First-principles data

Formula; Space group; Case; Functional; Index of refraction n(λ → ∞) at the independent-particle level; Long-wavelength birefringence in the independent-particle approximation; measured
tetragonal La2O5Re; I4/m; gap: HSE06, wavelength: 589, thickness: 500; r²SCAN with independent particles and HSE06's gap, at long wavelengths; 2.27; 0.167; -
CdZnGe2P4; I-4; gap: HSE06, wavelength: 589, thickness: 500; r²SCAN+rVV10 with independent particles and HSE06's gap, at long wavelengths; 3.16; 0.024; -
TiSn2O4; P42/mbc; gap: own, wavelength: 589, thickness: 500; r²SCAN with independent particles and r²SCANh's gap, at long wavelengths; 2.466; 0.044; -
wolframite-type magnesium tungstate; -; gap: HSE06, wavelength: 1000, thickness: 500; r²SCAN with independent particles and HSE06's gap, at long wavelengths; 2.08; 0.100; refractive index = 2.016 (at 1064 nm, middle principal value, prisms)
Ca2TiWO6; P21/c; gap: HSE06, wavelength: 470, thickness: 500; r²SCAN+U with independent particles and HSE06's gap, at long wavelengths; 2.67; 0.109; -
orthorhombic O7SrV3; Pmmn; gap: own, wavelength: 589, thickness: 500; r²SCAN+U with independent particles and r²SCAN+U's gap, at long wavelengths; 2.07; 0.274; -
wurtzite-derived Mg2N3Sb; -; gap: HSE06, wavelength: 775, thickness: 500; r²SCAN with independent particles and HSE06's gap, at long wavelengths; 2.178; 0.045; -
rhombohedral S4Sn3Sr; R3m; gap: HSE06, wavelength: 589, thickness: 500; r²SCAN with independent particles and HSE06's gap, at long wavelengths; 3.04; 0.046; -